With WC, we obtain for LiNi5 (R32) (spins ferromagnetic) a magnetic moment of 0.44 μB per atom. Calculations on TaN (P63/mmc) (at 1.5 GPa) with hybrid DFT (HSE06) yield a volume of 10.6 Å³ per atom. Experimentally, TaN (P63/mmc) at ambient pressure has a volume of 9.89 Å³/atom (diffraction). With hybrid DFT (HSE06), we obtain for PbGeTeO$_{6}$ (P-6c2) (fixed BaGeTeO$_{6}$ cell) a computed smallest direct gap of 4.200 eV. With r2SCAN+D3(BJ), we obtain for C$_{9}$H$_{3}$I$_{2}$NO$_{2}$S (C2/c) a computed smallest direct gap of 2.764 eV. With MACE-MPA-0 (machine-learned potential), we obtain for PbTiH$_{4}$ (R-3m) a lowest optical phonon at the zone centre (negative if imaginary) of -34.71 cm⁻¹. Calculations on WTa$_{2}$Mo$_{2}$C$_{5}$ (R3m) with DFT (PBEsol) yield a computed band gap of 0.00 eV. With DFT (r2SCAN), we obtain for orthorhombic Ti$_{3}$Sn (external pressure of 8 GPa) a density of states within about 0.2 eV of the Fermi level of 0.806 states/eV per atom. Calculations on Cr$_{2}$Pt$_{3}$Cu (P4/mmm) with DFT (PBEsol) yield a density of states within about 0.2 eV of the Fermi level of 0.820 states/eV per atom, a spin polarisation near the Fermi level of 17.20 % and a largest spin moment on one atom of 0.418 μB. Calculations on BaGaP₂O₈ (C2/m) with DFT (LDA) (remark: doubtful: it includes the strain energy of another functional's geometry) yield a formation energy of -2.59 eV per atom. With DFT (PBEsol), we obtain for MgMnSi (P4/nmm) (+2.4% uniaxial strain along [001], other dimensions held) a mean distance to the nearest neighbour of 2.510 Å, a shortest distance from Si to its first shell of neighbours of 2.376 Å and a longest distance from Si to its first shell of neighbours of 2.376 Å. Calculations on Hg$_{2}$Mg$_{4}$S$_{3}$Se$_{3}$ (P3m1) with TASK yield a computed band gap of 1.82 eV. Calculations on Sr₂UMgO₆ (strontium uranium magnesium oxide) (Fm-3m) with DFT (r2SCAN) yield a hole mass (harmonic mean over directions) of 3.092 m_e, a shear modulus (Hill average) of 61.12 GPa, a Young's modulus (Hill average) of 157.2 GPa, an elastic constant C11 of 206.6 GPa and an elastic constant C12 of 80.80 GPa. Calculations on MnPb3O8 (R-3m) with r2SCAN+rVV10 yield a magnetic moment of 0.25 μB per atom. With DFT (PBEsol), we obtain for MgHg$_{2}$ZnTe$_{4}$ (R3m) a volume of 32.6 Å³ per atom. With DFT (LDA), we obtain for orthorhombic GeS (Pnma) (remark: doubtful) an electron effective mass of 0.28 electron masses. Calculations on CoNiP (P4/nmm) (+3% biaxial strain in the (100) plane, other dimensions held) with DFT (r2SCAN) yield a mean in-plane stress, positive in tension of 14.12 GPa. Calculations on Hf2Ni3Si4 (P-3m1) with AM05 yield a density of states within about 0.2 eV of the Fermi level of 0.358 states/eV per atom. Calculations on Cu$_{2}$HPS$_{4}$ (P1) with TASK (remark: doubtful) yield a hole mass (harmonic mean over directions) of 0.829 m_e. With r2SCAN+SOC, we obtain for Au5Al3 (Cmmm) (on the lattice of Pt5Al3) a density of states within about 0.2 eV of the Fermi level of 0.238 states/eV per atom. Calculations on GeSnSTe (I-4m2) with DFT (PBEsol) yield a volume of 25.1 Å³ per atom. Calculations on Sb (Im-3m) (at 4 GPa) with vdW-DF yield a volume of 28.0 Å³ per atom. When Sb (R-3m) at ambient pressure is measured, the volume is 30.20 Å³/atom (diffraction). Calculations on Fe$_{2}$Pd$_{3}$Ni$_{3}$ (Pm) (under biaxial strain of +1.5% in the (001) plane, other dimensions fixed) with TASK yield a density of states within about 0.2 eV of the Fermi level of 0.923 states/eV per atom, a spin polarisation near the Fermi level of -71.84 % and a largest spin moment on one atom of 3.182 μB. With hybrid DFT (HSE06), we obtain for PbLiSeF (P4/nmm) an electron effective mass of 0.31 electron masses. With vdW-DF2, we obtain for Ta$_{2}$MoO$_{6}$ (P-31m) a formation energy of -2.69 eV per atom. Calculations on MnOs$_{6}$Ga (P-6m2) with HISS yield a computed band gap of 0.00 eV. Calculations on Mn$_{2}$C (I4/mcm) with rev-vdW-DF2 yield a magnetic moment of 0.19 μB per atom. With hybrid DFT (HSE06), we obtain for Pb$_{4}$HgS$_{5}$ (I4) a volume of 25.8 Å³ per atom. With DFT (r2SCAN), we obtain for an atomically thin sheet of WMoS$_{3}$Te (biaxial in-plane strain ε = +1.6%) (remark: doubtful) an ionization energy of 5.93 eV. Calculations on AlGeSb (P-3m1) with vdW-DF2 yield a formation energy of -0.14 eV per atom. Calculations on C$_{10}$F$_{8}$ (P2$_{1}$/c) (external pressure of 1 GPa) with r2SCAN+D3(BJ) yield a lattice constant a of 8.606 Å, a lattice constant b of 6.068 Å, a lattice constant c of 8.410 Å, a density of 2.242 g/cm³, a mean distance to the nearest neighbour of 1.338 Å and a shortest distance from C to its first shell of neighbours of 1.324 Å. With rSCAN, we obtain for CdPb$_{4}$Se$_{5}$ (I4/mmm) (+2% (110) biaxial strain) a hole mass (harmonic mean over directions) of 0.232 m_e, an energy relative to the unstrained cell of 8.125 meV/atom and a mean in-plane stress, positive in tension of 2.189 GPa. With HSE06@PBE, we obtain for Ba$_{4}$Te$_{3}$S (Pm-3m) a computed band gap of 2.39 eV.